DFT results

Al2Cu3Y (#191), neutral Cu_Al, 36-atom cell; DFT (LDA); mean density of states in a window of roughly ±0.4 eV centred on E_F: 0.476 states/eV per atom
Cu4ZnCdPb2Te8 (Amm2); DFT-HSE06; calculated bandgap: 0.00 eV
Ba2BrH3 (#164), S_Br, 1 in 9; B1WC (remark: doubtful: the k-mesh, or the interpolation on it, may be too coarse); calculated largest gap near E_F: 2.429 eV; total magnetic moment per cell: 1 μB; largest local magnetic moment (spin contribution): 0.037 μB
Zr3CrSe6 (R-3), Bi substituting for Zr (site 2 of 2), 1 in 9; DFT-r2SCAN; mean density of states in a window of roughly ±0.4 eV centred on E_F: 0.408 states/eV per atom; spin polarisation in the vicinity of the Fermi level: 16.13 %; total magnetic moment per cell: 13.45 μB; largest local magnetic moment (spin contribution): 3.901 μB
B2BaO7Sb2 (#155); DFT-r2SCAN; mean atomic volume: 13.8 Å³/atom
ScHfSn, (100) film, about 8 Å thick ({110} on the underlying tetragonal axes); DFT-PBEsol; mean density of states in a window of roughly ±0.2 eV centred on E_F: 1.007 states/eV per atom
HNiOCl (R3m), (010) surface, 9.7 Å film; DFT-PBEsol (remark: doubtful: the result may have an error that comes from the set-up or the analysis); largest local magnetic moment (spin contribution): 1.537 μB
CaCo5 (P6/mmm), Hf substituting for Ca, 1 in 6; DFT-r2SCAN; substitution energy E_sub: -0.87 eV
CaGa5Sc4 (#123), (110) surface plane, 4.8 Å film; r2SCAN+D3(BJ); work function Φ: 3.53 eV
AlAs7Ga6 (#44), S_As (site 2 of 4), 1 in 14; DFT (LDA); calculated largest gap near E_F: 0.218 eV; calculated E_gap (HOMO-LUMO): 0.000 eV
AgInSrZn2 (#5), Li_Ag, 1 in 5; DFT-r2SCAN; substitution energy E_sub: 0.21 eV
perovskite O3RbU; DFT-r2SCAN; mean atomic volume: 16.2 Å³/atom [experimental value: volume = 16.15 Å³/atom (diffraction)]
In2TaTi3 (#164), (11-20) surface plane, 9.3 Å film; DFT-PBEsol; mean density of states in a window of roughly ±0.2 eV centred on E_F: 1.168 states/eV per atom
La2Pt2Y3 (#2); DFT-r2SCAN; mean atomic volume: 28.6 Å³/atom
δ′-O3SiSr, H_O (site 3 of 6), 1 in 24; DFT-HSE06; substitution energy E_sub: 6.87 eV
Ca2Br3Cl (Pm), Cu substituting for Ca (next to 5 Br and 1 Cl), 1 in 8; DFT-r2SCAN; a-axis length: 6.438 Å; b: 4.189 Å; c-axis length: 6.824 Å; mean dopant-site bond length (CN = 6): 2.623 Å; atomic volume change ΔΩ/Ω_0: -3.645 %